B2 RuAl
functional: DFT-r2SCAN
average volume per atom: 13.3 Å³/atom
experiment: volume = 13.39 Å³/atom (diffraction)

BaRu2Sb2 [I4/mmm]
functional: MS-PBEl
average volume per atom: 24.1 Å³/atom

tetragonal TaVWRu [P4mm, no. 99]
functional: DFT-r2SCAN
average volume per atom: 15.1 Å³/atom

Sc3Sb2Se [Immm]
functional: optB86b-vdW
average volume per atom: 23.4 Å³/atom